First-principles data

RuAl (P213) by vdW-DF3-opt1 => average DOS within approximately ±0.2 eV of the Fermi level 0.770 states/eV per atom
rubidium orthovanadate (Rb3VO4) (#215) by PET-OMat-S (machine-learned potential) (remark: without LO-TO splitting) => top zone-centre optical mode 774 cm⁻¹
CaBi2HfO6 (R3), at 6 GPa by PET-OMat-S+D3(BJ) (machine-learned potential) => average volume per atom 14.0 Å³/atom
Rb2Na2STe (#99) by PET-OMat-S (machine-learned potential) => average volume per atom 33.5 Å³/atom
HfNbZnIn (#99) by DFT (LDA) => average volume per atom 17.6 Å³/atom
V5Au (#65) by hybrid DFT (HSE06) => average volume per atom 13.7 Å³/atom
CsK2Nb3O9 (#156) by DFT (PBEsol) => Debye temperature from elastic constants 327.7 K
ZrCu2Ga (#194), on the lattice of ZrCu2Sn by r2SCAN+SOC => average DOS within approximately ±0.2 eV of the Fermi level 0.499 states/eV per atom
ZnZr3 (#59), on the lattice of MgZr3 by DFT (r2SCAN) => electron-phonon coupling strength λ 0.771, conduction-electron mean free path at 300 K 1.575 nm
alpha-sodium aluminum dioxide by GAM => E_onset (α = 10 μm⁻¹) 5.444 eV, reflectance at 589 nm 7.076 %, refractive index at a wavelength of 589 nm 1.725, Im(ñ) at 589 nm 0.000, refractive index at a wavelength of 193 nm 1.930, Im(ñ) at 193 nm 0.262; vs expt.: NaAlO2 (Pna21): refractive index = 1.566 (at 589 nm)
Na2MoO2Te2 (#15) by hybrid DFT (HSE06) => Debye temperature from elastic constants 132.0 K
pyrite-type magnesium dioxide, -1.5% biaxial strain in the (001) plane by hybrid DFT (HSE06) (remark: without LO-TO splitting) => top zone-centre optical mode 993 cm⁻¹
2H-SiC (P63mc) by DFT (LDA) => computed VBM–CBM gap 2.16 eV; vs expt.: band gap = 3.2 eV (2H)
Sn2Ge3 (Imma) by GFN1-xTB (tight binding) => arithmetic mean of the Voigt and Reuss shear moduli 21.35 GPa, polycrystalline Young's modulus (Hill) 57.92 GPa, Poisson's ratio (Voigt–Reuss–Hill average) 0.357, empirical-model Hv 3.224 GPa, longitudinal sound speed in the polycrystalline material 4.163 km s⁻¹, aggregate shear-wave velocity VS 1.966 km s⁻¹
SrPtZn (#187) by vdW-DF-C09 (remark: doubtful) => mean Fermi velocity ⟨vF⟩ 6.627 10⁵ m/s
quartz-type germanium oxide, -0.8% uniaxial strain along [1-100] by DFT (PBEsol) (remark: without LO-TO splitting) => top zone-centre optical mode 902 cm⁻¹; vs expt.: unstrained GeO2 (P3121): highest zone-centre phonon = 960 cm⁻¹ (Raman)
Pb3ZnSTe3 (#38) by HSE03 => average volume per atom 32.5 Å³/atom
In4Al3As2Sb5 (#160), +3% uniaxial strain along [0001] by hybrid DFT (HSE06) => computed VBM–CBM gap 0.00 eV
LaMnAsO6 (P312), on the lattice of LaMnSbO6 by DFT (PBEsol) (remark: without LO-TO splitting) => top zone-centre optical mode 659 cm⁻¹
InAl2BSb4 (Amm2) by DFT (r2SCAN) => theoretical density 4.960 g/cm^3, average nearest-neighbor distance 2.510 angstrom, unit-cell parameter a 4.262 angstrom, length of lattice vector b 8.625 angstrom, unit-cell parameter c 12.14 angstrom, average distance from the Sb site to the atoms in its nearest-neighbour shell 2.590 angstrom
CdB2ZrS3O3 (P1) by hybrid DFT (HSE06) => aggregate shear-wave velocity VS 2.448 km s⁻¹, Debye temperature from elastic constants 310.8 K
chromium tetraboride (CrB4) (#71), -0.8% uniaxial strain along [100] by DFT (r2SCAN) => unit-cell parameter a 2.826 angstrom, length of lattice vector b 4.739 angstrom, unit-cell parameter c 5.465 angstrom, theoretical density 4.322 g/cm^3, average nearest-neighbor distance 1.795 angstrom, shortest bond length from B to its first coordination sphere 1.722 angstrom; vs expt.: CrB4 (Immm): a = 2.866, b = 4.744, c = 5.477 Å (diffraction, on the paper's own axes); unstrained CrB4 (Pnnm): density = 4.25 g/cm³ (theoretical density)
TaCr2N (#65) by DFT (LDA) => average DOS within approximately ±0.2 eV of the Fermi level 0.744 states/eV per atom, mean Fermi velocity ⟨vF⟩ 3.017 10⁵ m/s
CrAl4 (Im-3m) by SevenNet-0 (machine-learned potential) => arithmetic mean of the Voigt and Reuss shear moduli 52.90 GPa, polycrystalline Young's modulus (Hill) 137.3 GPa, c11 188.5 GPa, c12 75.63 GPa, c44 50.66 GPa, highest Γ-point phonon frequency of the simulation cell 429.7 cm⁻¹